Simulation summary

- cubic titanium trifluoride: PBEsol+DMFT computed band gap 1.86 eV
- Sr2PbO4-type cadmium stannate: TASK computed band gap 2.00 eV
- tetragonal SnGe₄C in I4̄m2, +0.75% (001) biaxial strain: HSE computed band gap 0.00 eV
- B5As2Sb3 in Imm2: HSE computed band gap 1.25 eV
- hexagonal TaZrCN in P6₃mc, in the TaNbCN lattice: AM05 computed band gap 0.00 eV
- tetragonal LuZr₂NbO₈ in I4̄: r2SCANh computed band gap 4.72 eV
- Ta2AlW6Ti3 in Imm2: HSE computed band gap 0.00 eV
- rhombohedral InB₄N₃As₂ in R3m: HSE12 computed band gap 0.00 eV
- rhombohedral Sn₃GeC₂Pb₂ in R3m: SCAN+rVV10 computed band gap 0.00 eV
- trigonal SrCd₂Bi₂ in P3̄m1: GGA-PBEsol computed band gap 0.00 eV
- tetragonal germanium dioxide, under uniaxial strain of -0.8% in the [001] direction: rSCAN computed band gap 2.37 eV [experimental value: unstrained GeO2 (rutile, P42/mnm): band gap = 4.68 eV]
- trigonal CsRbLiRhBr₆ in P3m1, +3% (112̄0) biaxial strain: B3PW91 computed band gap 3.33 eV
- famatinite Cu3SbS4 in I-42m: HSE (remark: doubtful) computed band gap 0.46 eV [experimental value: band gap = 0.74 eV (famatinite, 298 K)]
- monoclinic gallium oxide, +2.4% biaxial strain parallel to (100), zero out-of-plane strain: HSE computed band gap 3.80 eV [experimental value: unstrained Ga2O3 (beta (monoclinic), C2/m): band gap = 4.7 eV (XPS O 1s energy loss)]
- Cu3AsS4 in I-42m, +2% uniaxial strain along [100]: GGA-PBEsol computed band gap 0.00 eV [experimental value: unstrained Cu3AsS4 (I-42m): band gap = 1.2 eV]
- tetragonal dimanganese arsenide in P4/nmm, +3% strain along [100], no Poisson relaxation: r²SCAN computed band gap 0.00 eV
- Cs2TeO3 in P321: HSE computed band gap 4.73 eV
- tetragonal Cs₂GeCl₅Br in I4mm, under uniaxial strain of +0.8% in the [110] direction: GGA-PBEsol computed band gap 1.72 eV
- tetragonal MgHg₄Se₅ in I4̄: HISS+SOC computed band gap 0.80 eV
- cubic RhNiCu₂ in Fm3̄m, in the RhNiZn₂ lattice: HSE12 computed band gap 0.00 eV
- orthorhombic TaMoRhPt in Pmmm: HSE12 computed band gap 0.00 eV
- WNi2 in Immm, +1% biaxial strain in the (001) plane: HSE computed band gap 0.00 eV
- monoclinic tungsten trifluoride in C2/m, +2.4% (001) biaxial strain: r2SCAN+rVV10 computed band gap 0.69 eV
- monoclinic Ta₅W in P2/m: HSEsol+SOC computed band gap 0.00 eV